Computed values

1. Nd(CO$_3$)$_2$(101) surface (C2/c, No. 15): r²SCAN surface energy per unit area 0.34 J m⁻²
2. TiCr2GaC2 (P63/mmc), double counting: fixed, bands: pbesol, kelvin: 600: PBEsol+DMFT at 600 K with a fixed double counting, paramagnetic band gap of the paramagnetic state from DMFT 0.0 eV, ratio of the DMFT effective mass to the band mass 2.09, γ$_{DMFT}$ per f.u. 28.1 mJ/(mol K²), DMFT persistent local moment 1.00 μ_B, equal-time local moment from DMFT 2.17 μ_B
3. CuVF$_4$ (P-1, No. 2): r2SCAN+U E$_{form}$ -2.54 eV per atom
4. YScHfSe$_5$ (C2/m, No. 12): r2SCAN+rVV10 crystallographic density D$_x$ 5.55 g/cc, energy above the convex hull of competing phases 16 meV per atom, atomisation energy per atom 5.46 eV per atom
5. MnUO$_4$ (Imma, No. 74): r2SCAN+U cell volume per atom 13.0 A^3/atom [expt.: volume 13.06 Å³/atom (diffraction)]
6. CuWNO$_6$ (P-1, No. 2): r2SCAN+rVV10 crystallographic density D$_x$ 5.54 g/cc, energy above the convex hull of competing phases 39 meV per atom, atomisation energy per atom 5.10 eV per atom
7. ScGaO (R-3m): r²SCAN net magnetization 0.00 μB per atom
8. AcTaO$_4$ (C2/c, No. 15): HSE06 calculated energy band gap 5.90 eV